DFT results

Ga1 In1 P1 Sb1 (R3m, rhombohedral) by PW91 → ΔHf -0.21 eV/atom
GaAlN2 (Pmc21), -2% uniaxial strain along [010] by DFT-PBEsol → lowest zone-centre optic mode frequency (negative when imaginary) 142.5 cm^-1, average high-frequency dielectric constant 5.148, direction-averaged n(0) 2.269 [experiment: Al0.5Ga0.5N (alloy, P63mc): electronic permittivity 4.4 (film, in the basal plane, infrared ellipsometry)]
EuGeN2 (P3m1) by DFT-HSE06 → calculated band-gap energy 0.00 eV
Sb3 Th5 (P6₃/mcm, hexagonal), under 4 GPa pressure by DFT-r2SCAN → atomic volume 29.4 Å³/atom
Nb1 S3 Se1 W1 (P3m1, trigonal), +1.5% (0001) biaxial strain by rev-vdW-DF2 → cell length a 3.329 Å, cell length c 12.31 Å, ρ 6.353 g/cm3, mean NN distance 2.478 Å, min. Se–1NN distance 2.560 Å, distance from Se to its farthest first-shell neighbor 2.560 Å
B2 MnNi, +2.4% biaxial strain in (110), no Poisson relaxation by PBE+rVV10L (remark: not the ground state) → density of states within about 0.4 eV of the Fermi energy 0.829 states/eV per atom, highest spin moment of any atom 3.517 Bohr magnetons
In1 N2 Sc1 (R3̄m, rhombohedral), +2% biaxial strain in (101̄0), no Poisson relaxation by DFT-PBEsol → lowest zone-centre optic mode frequency (negative when imaginary) 115.0 cm^-1
Heusler AuCuZn₂, under uniaxial strain of -1% in the [111] direction by r2SCAN+D3(BJ) → density of states within about 0.2 eV of the Fermi energy 0.232 states/eV per atom, average Fermi velocity 14.25 10⁵ m/s
Ag1 Cs1 O1 (I4/mmm, tetragonal), +1% (001) biaxial strain by DFT-PBE → out-of-plane strain ε⊥ for the (001) orientation -0.737 %
Ru2 Ta1 Ti1 (P4/mmm, tetragonal) by PET-OMat-S (machine-learned potential) → incompressibility 225 GPa
tetragonal perovskite lead titanate, under uniaxial strain of -1.5% in the [100] direction by DFT-HSE06 → calculated band-gap energy 3.24 eV
Cu2 Hf1 In2 O8 Sn1 (Imm2, orthorhombic) by SevenNet-l3i5 (machine-learned potential) → ΔHf -1.53 eV/atom
La2NiZnSb4 (P-4m2) by DFT-PBE → ΔHf -0.72 eV/atom
MgH2 (Pnma) by DFT-PBEsol → ΔHf -0.16 eV/atom [experiment: MgH2 (P42/mnm): formation enthalpy -0.263 eV/atom (298 K)]
hexagonal tungsten disilicide (P6₂22, hexagonal) by optB88-vdW (remark: doubtful: the gap is so narrow that the bands may be crossed or inverted) → calculated Eg^dir 0.590 eV
Mg10TlIn (C2), -2.4% biaxial strain in the (001) plane by DFT-PBE → calculated band-gap energy 0.00 eV
B2 Hg1 O6 Sr2 (R3̄m, rhombohedral), at the lattice parameters of Ba₂HgB₂O₆ by DFT-PBEsol → CBM effective mass 0.37 m_0
Ir1 Ru1 (P6̄m2, hexagonal) by DFT (LDA) → atomic volume 13.5 Å³/atom
LaAs3O9 (C2221) by DFT-PBEsol → atomic volume 15.5 Å³/atom
lonsdaleite-type tin, P63/mmc before relaxation by DFT-r2SCAN → density of states within about 0.2 eV of the Fermi energy 0.030 states/eV per atom
K1 Na1 O6 Ta2 (P4/mmm, tetragonal), +1.2% (110) biaxial strain by DFT-PBE → atomic volume 13.0 Å³/atom
indium arsenate (InAsO₄) (P3₁21, trigonal), +1.6% (0001) biaxial strain by DFT (LDA) → calculated band-gap energy 2.28 eV
Al2 Ni1 (I4/mmm, tetragonal) by DFT-r2SCAN (remark: doubtful: it includes the strain energy of another functional's geometry) → ΔHf -0.41 eV/atom
Cd2I3Cl (R-3m) by vdW-DF-cx → G_Hill 9.48 GPa, Young's modulus E in the Hill approximation 24.23 GPa, single-crystal elastic constant C11 45.52 GPa, single-crystal elastic constant C12 16.06 GPa, single-crystal elastic constant C13 8.51 GPa
As2 Br3 P5 (Cm, monoclinic) by PBE+D3(BJ) (remark: doubtful) → density of states within about 0.2 eV of the Fermi energy 0.278 states/eV per atom
D022 titanium trialuminide by DFT-PBEsol → density of states within about 0.2 eV of the Fermi energy 0.431 states/eV per atom, average Fermi velocity 4.634 10⁵ m/s, relative energy E_rel (reference: C2/m structure) -249.2 meV atom⁻¹
Si4 Ti3 Zr1 (Pm, monoclinic), under +1.5% shear between [001] and [010] by DFT-PBE → density of states within about 0.2 eV of the Fermi energy 0.315 states/eV per atom, strain-induced change in total energy 1.527 meV atom⁻¹, shear stress component 2.147 GPa
Ni1 O2 Rb2 (I4/mmm, tetragonal) by DFT-PBE (remark: doubtful: it includes the strain energy of another functional's geometry) → ΔHf -1.12 eV/atom
Ba2 Bi1 O6 Sc1 (P4/mmm, tetragonal) by MACE-MPA-0 (machine-learned potential) (remark: without LO-TO splitting) → highest optical phonon frequency at Γ 567 cm^-1
Li1 Na1 Nb1 O6 Ta1 (R3, rhombohedral) by DFT-PBEsol → ΔHf -2.68 eV/atom
SiSn (P63mc) by PET-MAD-S 1.6 (machine-learned potential) → atomic volume 27.4 Å³/atom
gallium antimonide (GaSb) (P6₃mc, hexagonal), at the lattice parameters of InSb by DFT (LDA) → G_Hill 23.97 GPa, Young's modulus E in the Hill approximation 50.12 GPa, single-crystal elastic constant C11 52.08 GPa, single-crystal elastic constant C12 3.19 GPa, single-crystal elastic constant C13 -0.78 GPa, single-crystal elastic constant C33 58.05 GPa [experiment: unstrained GaSb (cubic, F-43m): Young's modulus 76 GPa (298 K); unstrained GaSb (phase not stated): shear modulus 34.2 GPa (isotropic average)]